Q: What does MACE-MPA-0+D3(BJ) (machine-learned potential) give for hexagonal-diamond Ge [P63/mmc] (-1.6% biaxial strain in the (10-10) plane)?
A: The lowest zone-centre optic mode frequency (negative when imaginary) is 70.98 cm^-1.

Q: What does LAK give for cubic NiTi$_3$Si$_8$ [Pm$\bar{3}$m]?
A: The calculated bandgap is 0.0 eV.

Task: estimate the RPBE result for AgP2VSe6 [C2].
Answer: calculated bandgap 0.0 eV

Q: What does AM05 give for orthorhombic GeSb$_2$SeTe$_3$ [Imm2] (at 3 GPa)?
A: The mean atomic volume is 29 Å3/atom.

Task: estimate the r²SCAN+D3(BJ) result for hexagonal WSeTe [P$\bar{6}$m2].
Answer: single-crystal elastic constant C33 51.13 GPa and single-crystal elastic constant C44 18.57 GPa

Task: estimate the HSE06 result for tetragonal MnBaSb$_2$ [I4/mmm] (+0.5% biaxial strain in the (001) plane).
Answer: total magnetic moment per atom 0.0 μ_B/atom

As measured, Sr2TiO4 (I4/mmm) has a formation enthalpy of -2309.2 kJ/mol (298 K).
Q: What does PBEsol give for Ruddlesden-Popper strontium orthotitanate?
A: The E$_f$ is -3.2 eV/atom.

Q: What does PBE give for monoclinic Ni$_4$Pt$_3$PdSi$_8$ [Pm]?
A: The electronic DOS in a window of about ±0.4 eV centered on the Fermi energy is 0.299 states/eV per atom.

Q: What does B3LYP give for trigonal ordered InP$_{0.5}$As$_{0.5}$ [P3m1]?
A: The calculated bandgap is 0.8 eV.

Q: What does vdW-DF-cx give for tetragonal Sn$_3$Cd$_3$Zn$_2$O$_8$ [P4mm] (at 2 GPa)?
A: The electronic DOS in a window of about ±0.4 eV centered on the Fermi energy is 0.221 states/eV per atom.

Q: What does PBE give for trigonal Al$_2$GaPAs$_2$ [P3m1] (-0.75% uniaxial strain along [0001]) (remark: doubtful)?
A: The relative permittivity ε$_r$ (electronic contribution, averaged over directions) is 10.22 and the zero-frequency electronic refractive index (directional average) is 3.196.

Q: What does PBEsol give for monoclinic ordered Ta$_{0.5}$Nb$_{0.5}$WO$_4$ [Pm] (+3% uniaxial strain along [001])?
A: The electronic DOS in a window of about ±0.4 eV centered on the Fermi energy is 0.392 states/eV per atom, the strain energy per atom is 5.641 meV atom⁻¹ and the tension-positive uniaxial stress is 5.700 GPa.

Task: estimate the AM05 result for tetragonal Nb$_5$ZrCN$_5$ [P4mm].
Answer: electronic DOS in a window of about ±0.4 eV centered on the Fermi energy 0.449 states/eV per atom

Task: estimate the vdW-DF-C09 result for monoclinic MoHfGaAlO$_8$ [Cm] (remark: doubtful).
Answer: CBM effective mass 2.27 mₑ

Q: What does PET-OMat-S+D3(BJ) (machine-learned potential) give for monoclinic ordered Rb$_{0.5}$K$_{0.5}$LaSe$_2$ [C2/m]?
A: The bulk modulus B$_0$ is 34 GPa.

Q: What does rev-vdW-DF2 give for orthorhombic NbZrHf$_2$O$_8$ [Amm2] (+0.5% biaxial strain in the (010) plane) (remark: doubtful: the average over energy may be far from the value at the Fermi level itself, and can even change the other way)?
A: The electronic DOS in a window of about ±0.4 eV centered on the Fermi energy is 0.303 states/eV per atom.

Task: estimate the PBEsol result for MgZn7S8 [Pm].
Answer: CBM effective mass 0.18 mₑ

Task: estimate the MACE-MPA-0 (machine-learned potential) result for trigonal Co$_2$OS [P3m1] (remark: doubtful: it relaxed to a cell whose proportions differ from the given one's by over 8%; without LO-TO splitting).
Answer: maximum zone-center phonon frequency (no LO-TO splitting) 342 cm^-1

Experimentally, unstrained NbP (non-centrosymmetric body-centred tetragonal (NbAs type), I41md) has a highest zone-centre phonon of 389.2 cm⁻¹ (single crystal, 300 K, polarized micro-Raman).
Q: What does PBE give for tetragonal niobium phosphide (NbP) [I4$_1$md] (+1.5% biaxial strain in the (100) plane) (remark: without LO-TO splitting)?
A: The maximum zone-center phonon frequency (no LO-TO splitting) is 377 cm^-1.

Q: What does PBEsol give for HgBa2Ca2Cu3O8 [P4/mmm] (-1.5% biaxial strain in the (100) plane)?
A: The mean atomic volume is 14 Å3/atom.

Experimentally, CsF (Fm-3m) has a volume of 27.11 Å³/atom (diffraction).
Q: What does PBE give for rock-salt CsF [Fm-3m]?
A: The mean atomic volume is 29 Å3/atom.

Task: estimate the AM05 result for TiHfCN [P4/mmm] (-1% biaxial strain in the (001) plane).
Answer: electronic DOS in a window of about ±0.2 eV centered on the Fermi energy 0.270 states/eV per atom and average Fermi velocity 7.142 10⁵ m/s

Q: What does r2SCAN give for In2Ga2P3As [R3m] (+3% uniaxial strain along [0001])?
A: The a is 4.022 Å, the cell length c is 41.12 Å, the ρ$_{calc}$ is 4.644 g cm⁻³, the mean nearest-neighbor separation is 2.464 Å, the minimum distance from In to its nearest neighbors is 2.522 Å and the longest In–X distance (X = first-shell neighbor) is 2.667 Å.

Task: estimate the PBE result for tetragonal Hf$_5$CN$_4$ [I4/mmm] (-4.5% uniaxial strain along [110]).
Answer: electronic DOS in a window of about ±0.2 eV centered on the Fermi energy 0.262 states/eV per atom, strain energy per atom 50.11 meV atom⁻¹ and tension-positive uniaxial stress -32.31 GPa

Task: estimate the PET-OMat-S (machine-learned potential) result for Ga2AlP2As [P3m1] (at 6 GPa).
Answer: mean atomic volume 20 Å3/atom

Q: What does PBE+D3(BJ) give for Ta3WS8 [Imm2] (+2.4% biaxial strain in the (010) plane) (remark: doubtful)?
A: The electronic DOS in a window of about ±0.4 eV centered on the Fermi energy is 0.516 states/eV per atom.

As measured, LiBiO2 (Ibam) has a volume of 14.51 Å³/atom (diffraction).
Task: estimate the BLYP result for LiBiO2 [R-3m].
Answer: mean atomic volume 14 Å3/atom

Task: estimate the PBEsol result for orthorhombic Ti$_2$ZrNbO$_8$ [Pmm2].
Answer: highest spin moment of any atom 0.279 μ_B

Task: estimate the r2SCAN result for rhombohedral ordered Cd$_{0.5}$Zn$_{0.5}$O [R3m].
Answer: a 3.362 Å, cell length c 34.04 Å, ρ$_{calc}$ 6.272 g cm⁻³ and mean nearest-neighbor separation 2.036 Å

Task: estimate the SevenNet-l3i5+D3(BJ) (machine-learned potential) result for hexagonal YBe$_2$N$_2$Cl [P$\bar{6}$m2].
Answer: bulk modulus B$_0$ 140 GPa

Q: What does rev-vdW-DF2 give for monoclinic NbFeTe$_4$ [P2/m] (at 3 GPa)?
A: The total magnetic moment per atom is 0.1 μ_B/atom.

Task: estimate the r²SCAN+D3(BJ) result for triclinic Zr$_3$Se$_2$S$_4$ [P$\bar{1}$] (+1% biaxial strain in the (001) plane).
Answer: longest Se–X distance (X = first-shell neighbor) 2.700 Å and perpendicular strain ε$_⊥$ along the (001) normal -0.466 %